DFT results

Formula  Symmetry  System  measured  Method  Remark  Result
SnSi3Ge4  P-43m, no. 215  -  -  LDA  -  isotropic shear modulus μ (Hill approximation) 54.05 GPa; Young's modulus (Voigt–Reuss–Hill average) 131.3 GPa; SiGe–SnGe mixing energy (F-43m endmembers as reference) 32.80 meV/atom
HfWCN  P3m1  neutral C vacancy, 36-atom cell  -  r2SCAN  -  electronic DOS in a window of about ±0.4 eV centered on the Fermi energy 0.377 states/eV per atom
(0 1 0) Ti3WCN surface  Imm2, no. 44  6.4 Å film  -  PBE  -  work function φ 3.60 eV
tetragonal lanthanum niobate  -  -  LaNbO4 (C2/c): volume 13.85 Å³/atom (diffraction)  PBEsol  -  cell volume per atom 13.9 Å3/atom
TaNbCl8  C2, no. 5  -  -  LDA  -  isotropic shear modulus μ (Hill approximation) 13.19 GPa; Young's modulus (Voigt–Reuss–Hill average) 33.64 GPa; max. Γ phonon freq. (computed cell) 397.9 1/cm
Cu6TaNbTe8  P-42m, no. 111  -  -  PBE  -  calculated maximum bandgap in the neighbourhood of the Fermi energy 0.968 eV; calculated electronic gap between occupied and empty levels 0.968 eV
NiAs2 (nickel diarsenide)  Fm-3m, no. 225  (1 1 1) surface plane, 10.2 Å film  -  PBE  -  mean distance to the closest neighbouring atom 2.511 Å; extent of the slab's atomic coordinates along the surface normal 8.253 Å; minimum distance between any two atoms 2.495 Å
(1 0 0) BiYO2Te surface  I4mm, no. 107  5.8 Å film  -  PBEsol  doubtful  work function φ 4.37 eV
Sc3In2N5  I4/mmm, no. 139  -  -  LDA  -  electron effective mass 0.28 m_0
rock salt barium telluride  -  -  volume 42.62 Å³/atom (diffraction)  PBEsol  -  cell volume per atom 41.9 Å3/atom
B4SbP3  P-43m, no. 215  neutral phosphorus on the boron site, 32-atom cell, from the pure elements  -  PBE  -  formation energy E_f 2.77 eV
ZrSSe  P-3m1, no. 164  two-dimensional structure, 2 layers  -  rev-vdW-DF2  -  cleavage energy 0.33 J/m²
Te4Se5  P1, no. 1  -  -  SevenNet-l3i5+D3(BJ) (machine-learned potential)  -  cell volume per atom 28.4 Å3/atom
(11-20) layered LiMoO2 surface  R-3m, no. 166  6.9 Å film  -  revPBE  doubtful  electronic DOS in a window of about ±0.2 eV centered on the Fermi energy 0.154 states/eV per atom
HfWC  P3m1, no. 156  -  -  PBEsol  -  electronic DOS in a window of about ±0.2 eV centered on the Fermi energy 0.363 states/eV per atom; Fermi velocity averaged over the Fermi surface 2.248 10⁵ m/s; isotropic shear modulus μ (Hill approximation) 115.8 GPa; Young's modulus (Voigt–Reuss–Hill average) 301.0 GPa; C11 440.5 GPa; C12 162.8 GPa
fcc lithium metal  -  -  volume 21.35 Å³/atom (diffraction)  r²SCAN+rVV10  -  cell volume per atom 20.9 Å3/atom
Y4Al2SnPbSi4  P-1, no. 2  -  -  PBE  -  calculated VBM–CBM gap 0.00 eV
PdPtTe2  R3m, no. 160  -  -  LDA  -  calculated VBM–CBM gap 0.00 eV
cubic SZO  -  -  -  r2SCAN  -  calculated VBM–CBM gap 3.99 eV
MnSeO4 (manganese selenate)  Cmcm, no. 63  neutral manganese on the selenium site, 36-atom cell, from the pure elements  -  r²SCAN+rVV10  not the ground state; doubtful: it includes the strain energy of another functional's geometry  formation energy E_f -2.86 eV
(0 0 1) rock salt scandium nitride surface  -  8.9 Å film  -  PET-OMat-S (machine-learned potential)  -  γ_surf 1.16 J/m²
HfSn2GeO8  Pmmm, no. 47  -  -  MACE-MPA-0 (machine-learned potential)  -  cell volume per atom 12.0 Å3/atom
SiO2 (silica)  P1, no. 1  boron on the silicon site (site 3 of 4), 1 in 8  -  PET-OMat-S+D3(BJ) (machine-learned potential)  -  energy of substitution 3.80 eV
Ni2GeSi  Pmn21  (100) surface, 10.2 Å film  -  PBE  -  work function φ 4.67 eV